First-principles data

Within PW91, Ti2Nb2CN3 (I4/mmm) (+3.6% shear strain between [110] and [001]) is found to have an electronic density of states near the Fermi level (within about 0.2 eV) of 0.407 states/eV per atom.

Ag3Cu3Sn2 (Pmm2) was studied in PBE, where its electronic density of states near the Fermi level (within about 0.2 eV) equals 0.268 states/eV per atom.

O6PdSr2Te (I4/m) (constrained to the Sr2NiTeO6 lattice) was studied in PBE, where its electronic density of states near the Fermi level (within about 0.2 eV) equals 0.180 states/eV per atom.

MoTa (Cmmm) (constrained to the WMo lattice) was studied in LDA, where its electronic density of states near the Fermi level (within about 0.2 eV) equals 0.622 states/eV per atom and its mean magnitude of the group velocity on the Fermi surface equals 7.449 10⁵ m/s.

Within PBEsol, InCuSn2 (Pmma) (on the lattice of AuCuSn2) is found to have an electronic density of states near the Fermi level (within about 0.2 eV) of 0.394 states/eV per atom.

Within LDA, Re2SSe2Te (P3m1) is found to have an electronic density of states near the Fermi level (within about 0.2 eV) of 0.810 states/eV per atom and a largest single-site spin moment (m_max) of 0.000 μ_B.

Within PBEsol, CsCl-type BiIn is found to have an electronic density of states near the Fermi level (within about 0.2 eV) of 0.580 states/eV per atom, a mean magnitude of the group velocity on the Fermi surface of 11.12 10⁵ m/s and a relative total energy (Immm phase taken as zero) of 35.63 meV/atom.

Within PBEsol, In2GaAs2Sb (P3m1) is found to have an electronic density of states near the Fermi level (within about 0.2 eV) of 0.069 states/eV per atom.

Within LDA, CdZr (P4/nmm) is found to have an electronic density of states near the Fermi level (within about 0.2 eV) of 0.726 states/eV per atom and a mean magnitude of the group velocity on the Fermi surface of 4.030 10⁵ m/s.

Within RPBE, a sheet of SSnTe is found to have an electronic density of states near the Fermi level (within about 0.2 eV) of 0.379 states/eV per atom.

Within PBEsol, C15 Laves phase BaPd2 (remark: doubtful) is found to have an electronic density of states near the Fermi level (within about 0.2 eV) of 0.230 states/eV per atom.

Al2CaGa2 (Imm2) was studied in PBE, where its electronic density of states near the Fermi level (within about 0.2 eV) equals 0.265 states/eV per atom.

GeSi (P6_3/mmc) was studied in LDA, where its electronic density of states near the Fermi level (within about 0.2 eV) equals 0.356 states/eV per atom, its mean magnitude of the group velocity on the Fermi surface equals 11.26 10⁵ m/s, its G_Hill equals 32.46 GPa, its VRH Young's modulus equals 86.33 GPa, its relative total energy (Pm phase taken as zero) equals 321.0 meV/atom and its ν (Hill average) equals 0.330.

Within LAK, Hf2N5Nb2W (Immm) is found to have an electronic density of states near the Fermi level (within about 0.2 eV) of 0.389 states/eV per atom.

Within r²SCAN, AgCo (P-6m2) is found to have an electronic density of states near the Fermi level (within about 0.2 eV) of 0.481 states/eV per atom, a mean magnitude of the group velocity on the Fermi surface of 5.735 10⁵ m/s, a spin polarisation near the Fermi level of -46.51 % and a largest single-site spin moment (m_max) of 1.990 μ_B.

CrN3W2 (P-6m2) (at p = 4 GPa) was studied in PBE, where its electronic density of states near the Fermi level (within about 0.2 eV) equals 0.637 states/eV per atom.

Within PBEsol, TlCuTiN2 (P-4m2) is found to have an electronic density of states near the Fermi level (within about 0.2 eV) of 0.218 states/eV per atom.

Within PBEsol, rammelsbergite (As2Ni) is found to have an electronic density of states near the Fermi level (within about 0.2 eV) of 0.393 states/eV per atom.

Ni3PdPt4 (P4mm) was studied in r²SCAN, where its electronic density of states near the Fermi level (within about 0.2 eV) equals 0.879 states/eV per atom, its spin polarisation near the Fermi level equals -41.51 % and its largest single-site spin moment (m_max) equals 0.959 μ_B.

Within LDA, NbSe2 (P6_3/mmc) is found to have an electronic density of states near the Fermi level (within about 0.2 eV) of 0.830 states/eV per atom.

HfNb4Zr (F-43m) was studied in r²SCAN, where its electronic density of states near the Fermi level (within about 0.2 eV) equals 1.692 states/eV per atom.

diamond-cubic Ge (Fd-3m) was studied in PBEsol, where its electronic density of states near the Fermi level (within about 0.2 eV) equals 0.018 states/eV per atom, its G_Hill equals 48.01 GPa, its VRH Young's modulus equals 116.4 GPa, its elastic constant C11 equals 114.5 GPa, its elastic constant C12 equals 43.81 GPa and its elastic constant C44 equals 58.91 GPa. In the lab, Ge (Fd-3m) shows a shear modulus of 54.8 GPa, a Young's modulus of 132 GPa, a C11 of 129.8 GPa (diamond structure, elastic wave velocity), a C12 of 48.3 GPa (single crystal, 298 K) and a C44 of 67.2 GPa (single crystal).

Within RPBE, CTiV (P3m1) is found to have an electronic density of states near the Fermi level (within about 0.2 eV) of 1.100 states/eV per atom and a mean magnitude of the group velocity on the Fermi surface of 2.163 10⁵ m/s.

Within LDA, beta-BFe (Pnma) is found to have an electronic density of states near the Fermi level (within about 0.2 eV) of 0.826 states/eV per atom, a spin polarisation near the Fermi level of -76.50 % and a largest single-site spin moment (m_max) of 1.123 μ_B. Experimentally, it has an ordered moment of 1.1 μB (for Fe, 4 K, magnetisation).